AlB2-type CrB₂, sheared by +1.5% between the [11̄00] and [112̄0] axes | DFT (r2SCAN) (remark: without LO-TO splitting) | highest-frequency Γ mode without LO–TO splitting 896 cm^-1
ZnAl4Sb4S (R3m) | PET-OMat-S (machine-learned potential) (remark: without LO-TO splitting) | highest-frequency Γ mode without LO–TO splitting 421 cm^-1
Ba2SrH3O3Br3 (R3), +2% uniaxial strain along [11-20], other dimensions held | DFT (r2SCAN) (remark: without LO-TO splitting) | highest-frequency Γ mode without LO–TO splitting 3734 cm^-1
PbZn₃SSe₃ (Cm, no. 8) | hybrid DFT (HSE06) (remark: without LO-TO splitting) | highest-frequency Γ mode without LO–TO splitting 323 cm^-1
ordered ZrTiGe₀.₅Si₀.₅ (P4mm, no. 99) | MACE-MPA-0 (machine-learned potential) (remark: without LO-TO splitting) | highest-frequency Γ mode without LO–TO splitting 305 cm^-1
CsBeP (P4/nmm, no. 129) | PET-OMat-S+D3(BJ) (machine-learned potential) (remark: without LO-TO splitting) | highest-frequency Γ mode without LO–TO splitting 552 cm^-1
KZnSO₄F (C2/c, no. 15) | hybrid DFT (HSE06) (remark: without LO-TO splitting) | highest-frequency Γ mode without LO–TO splitting 1176 cm^-1
Cd2MgSTe2 (Imm2) | DFT (r2SCAN) (remark: without LO-TO splitting) | highest-frequency Γ mode without LO–TO splitting 304 cm^-1
EuAg2Zn2 (I4/mmm) | DFT (r2SCAN) (remark: without LO-TO splitting) | highest-frequency Γ mode without LO–TO splitting 193 cm^-1
In4Co (I4/mmm) | HSE12s (remark: without LO-TO splitting) | highest-frequency Γ mode without LO–TO splitting 180 cm^-1
BaMg2Zn2 (Cmmm) | PET-OMat-S (machine-learned potential) (remark: without LO-TO splitting) | highest-frequency Γ mode without LO–TO splitting 198 cm^-1
MgLaNi₂P₂ (P3̄m1, no. 164), (112̄0) plane strained biaxially by -1.5% | hybrid DFT (HSE06) (remark: without LO-TO splitting) | highest-frequency Γ mode without LO–TO splitting 342 cm^-1
C11b Cr2Al (I4/mmm), -0.8% biaxial strain in the (110) plane | hybrid DFT (HSE06) (remark: without LO-TO splitting) | highest-frequency Γ mode without LO–TO splitting 442 cm^-1
Ba₂Ga₃Si (P6/mmm, no. 191), (112̄0) plane strained biaxially by -3% | DFT (PBEsol) (remark: without LO-TO splitting) | highest-frequency Γ mode without LO–TO splitting 343 cm^-1
Ta₂RuRh (Fm3̄m, no. 225) | DFT (PBEsol) (remark: without LO-TO splitting) | highest-frequency Γ mode without LO–TO splitting 137 cm^-1
GaBP₂ (P3m1, no. 156), uniaxial [11̄00] strain of +2% | DFT (r2SCAN) (remark: without LO-TO splitting) | highest-frequency Γ mode without LO–TO splitting 712 cm^-1
Ti2Au (I4/mmm) | DFT (r2SCAN) (remark: without LO-TO splitting) | highest-frequency Γ mode without LO–TO splitting 308 cm^-1
Ba₃Ti₂S₆ (I4/mmm, no. 139), (001) plane strained biaxially by +0.5% | MACE-MPA-0 (machine-learned potential) (remark: without LO-TO splitting) | highest-frequency Γ mode without LO–TO splitting 321 cm^-1
ZnHfO3 (R-3) | SevenNet-0 (machine-learned potential) (remark: without LO-TO splitting) | highest-frequency Γ mode without LO–TO splitting 634 cm^-1
AuAgCl₆ (R3̄, no. 148), biaxially strained by -1.5% in the (0001) plane, cell otherwise fixed | CHGNet 0.3.0 (machine-learned potential) (remark: without LO-TO splitting) | highest-frequency Γ mode without LO–TO splitting 207 cm^-1
ordered In₀.₅Al₀.₅Sb (Pmmn, no. 59) | HISS (remark: doubtful: it relaxed to a cell whose proportions differ from the given one's by over 8%; without LO-TO splitting) | highest-frequency Γ mode without LO–TO splitting 227 cm^-1
MnCuF₆ (R3̄, no. 148), at the lattice parameters of MnAgF₆ | CHGNet 0.3.0 (machine-learned potential) (remark: without LO-TO splitting) | highest-frequency Γ mode without LO–TO splitting 506 cm^-1
Ti₅Fe (P4/mmm, no. 123) | PET-OMat-S (machine-learned potential) (remark: without LO-TO splitting) | highest-frequency Γ mode without LO–TO splitting 305 cm^-1
ordered Ga₀.₇₅Al₀.₂₅P₀.₂₅As₀.₇₅ (R3m, no. 160) | DFT (r2SCAN) (remark: without LO-TO splitting) | highest-frequency Γ mode without LO–TO splitting 384 cm^-1
Na2TiO3 (Imm2) | PET-MAD-S 1.6 (machine-learned potential) (remark: without LO-TO splitting) | highest-frequency Γ mode without LO–TO splitting 776 cm^-1
TlAsTe₂ (R3m, no. 160) | hybrid DFT (HSE06) (remark: without LO-TO splitting) | highest-frequency Γ mode without LO–TO splitting 180 cm^-1
Ba₃NiO₄ (R3̄c, no. 167), uniaxial [112̄0] strain of -1.2% | DFT (PBEsol) (remark: without LO-TO splitting) | highest-frequency Γ mode without LO–TO splitting 608 cm^-1
Cu₄MnSe₄ (I4̄2m, no. 121) | DFT (PBEsol) (remark: without LO-TO splitting) | highest-frequency Γ mode without LO–TO splitting 257 cm^-1
Hf₂ZnGa₃ (R3̄m, no. 166) | PET-MAD-S 1.6 (machine-learned potential) (remark: without LO-TO splitting) | highest-frequency Γ mode without LO–TO splitting 299 cm^-1
Li₃CoO₄ (Cmmm, no. 65) | DFT (r2SCAN) (remark: not the ground state; without LO-TO splitting) | highest-frequency Γ mode without LO–TO splitting 671 cm^-1
N₃SO₂F (Cc, no. 9) | r2SCAN+D3(BJ) (remark: without LO-TO splitting) | highest-frequency Γ mode without LO–TO splitting 2276 cm^-1
KNbO₃ (R3̄, no. 148) | DFT (r2SCAN) (remark: without LO-TO splitting) | highest-frequency Γ mode without LO–TO splitting 788 cm^-1; vs experiment: KNbO3 (orthorhombic perovskite, Amm2): highest zone-centre phonon = 602 cm⁻¹ (ceramic, 300 K, Raman scattering)